We ran DFT-r2SCAN on ScZrBi (space group I4/mmm, no. 139) and found that its unit-cell edge length a is 4.236 Å, its lattice constant c is 16.21 Å, its crystal density is 7.882 g/cm3 and its ⟨dNN⟩ is 3.005 Å.

We ran DFT (LDA) on Sr2TeH2 (space group I4/mmm, no. 139) and found that its me* is 0.34 m0.

When In2AlP2As (space group P3m1) (-3% biaxial strain in the (0001) plane) is calculated with SCAN, the calculated smallest valence-to-conduction band gap at the same k-point is 1.387 eV.

We ran DFT-PBEsol on FrCs2I3F6 (space group C2/m) and found that its E_f is -1.93 eV per atom.

When Sc2Ge (space group P4/nmm, no. 129) is calculated with rev-vdW-DF2, the average DOS within approximately ±0.2 eV of the Fermi level is 0.775 states/eV per atom.

When Zr2CN (space group I41/amd) is calculated with DFT-r2SCAN, the crystal density is 6.887 g/cm3, the ⟨dNN⟩ is 2.314 Å, the unit-cell edge length a is 4.643 Å, the lattice constant c is 9.326 Å and the ⟨dNN⟩ (Zr site, 6-fold coordination) is 2.325 Å.

When Be6S5O (space group P31m, no. 157) (+0.8% isotropic strain within the (0001) plane) is calculated with mBEEF, the volume per atom is 13.0 A^3/atom.

We ran PET-OMat-S (machine-learned potential) on ScIrGa2 (space group Cmcm, no. 63) (at p = 6 GPa) and found that its volume per atom is 16.3 A^3/atom.

When CuAgHgI4 (space group I-4, no. 82) is calculated with GFN1-xTB (tight binding), the volume per atom is 35.6 A^3/atom.

We ran HSE06+D3 on S (sulfur) (space group P3_221, no. 154) (strained +2.4% in shear between [1-100] and [11-20]) (remark: without LO-TO splitting) and found that its highest-frequency Γ mode without LO–TO splitting is 524 cm⁻¹. In the lab, unstrained S (orthorhombic (rhombic), Fddd) shows a highest zone-centre phonon of 477 cm⁻¹ (100 K, Raman-active Ag internal mode, Raman scattering).

When LaLu3N2Se2F2 (space group Cm, no. 8) (+1% isotropic strain within the (010) plane) is calculated with DFT-r2SCAN, the wavenumber of the lowest-lying optical phonon at the Brillouin zone centre (negative if imaginary) is 64.13 cm⁻¹, the mean electronic dielectric constant ε∞ is 5.499 and the directionally averaged long-wavelength refractive index is 2.345.

We ran DFT-PBEsol on VMn2Ga (space group P4/mmm, no. 123) (remark: doubtful) and found that its volume per atom is 11.9 A^3/atom. Experimentally, VMn2Ga (Fm-3m) has a volume of 14.15 Å³/atom (diffraction).

We ran DFT-r2SCAN on CaPtN (space group P42/mmc) (+1.5% biaxial strain in the (110) plane) and found that its volume per atom is 17.1 A^3/atom.

When CaMg2P2O8 (space group P-3) is calculated with RS-DDH, the calculated band gap is 9.04 eV.

We ran DFT-PBEsol on NiPt (space group R-3m, no. 166) and found that its magnetic moment is 0.48 Bohr magnetons per atom. Experimentally, Ni0.5Pt0.5 (alloy, Fm-3m) has a saturation moment per atom of 0.22 μB (average moment per atom).

When TaZr2TiN4 (space group Pmm2, no. 25) (same cell size and shape as HfZr2TiN4) is calculated with GAM, the average DOS within approximately ±0.2 eV of the Fermi level is 0.391 states/eV per atom.

When CaAl4 (space group I4/mmm, no. 139) is calculated with DFT-PBEsol, the product of resistivity and electron mean free path along the c direction is 27.69 10⁻¹⁶ Ω m².

When V2WC2 (space group R3m) is calculated with PET-OMat-S (machine-learned potential), the single-crystal elastic constant C44 is 118.7 GPa, the Poisson's ratio (Voigt–Reuss–Hill average) is 0.289, the longitudinal sound velocity vl (polycrystalline) is 6.717 km/s, the polycrystalline transverse sound velocity is 3.661 km/s and the θD from elastic constants is 551.8 K.

When RbK4AuAs2 (space group R-3m, no. 166) is calculated with MACE-MPA-0+D3(BJ) (machine-learned potential), the E_f is -0.45 eV per atom.

We ran DFT-PBEsol on MgGa2 (space group R-3m) and found that its volume per atom is 20.9 A^3/atom. When MgGa2 (P63/mmc) is measured, the volume is 19.01 Å³/atom (diffraction).

When β-cristobalite SiO2 (space group I-42d) (+3% uniaxial strain along [100], other dimensions held) is calculated with DFT-PBEsol, the total energy per atom referenced to zero strain is 3.356 meV/atom and the uniaxial tensile stress (negative in compression) is 2.630 GPa.

We ran HSE12s on ScPt2Ag (space group I4/mmm, no. 139) (same cell size and shape as ScPt2Zn) and found that its calculated band gap is 0.00 eV.

We ran PET-OMAD-S (machine-learned potential) on WIr3 (space group Pm-3m, no. 221) and found that its volume per atom is 14.3 A^3/atom. Experiment gives WIr3 (P63/mmc) a volume of 14.35 Å³/atom (diffraction).

When AsCrF6 (space group R-3, no. 148) is calculated with DFT-PBEsol, the G_VRH is 28.11 GPa, the Young's modulus E in the Hill approximation is 59.36 GPa, the single-crystal elastic constant C11 is 52.16 GPa, the single-crystal elastic constant C12 is -15.37 GPa, the single-crystal elastic constant C13 is 21.78 GPa and the single-crystal elastic constant C33 is 76.65 GPa.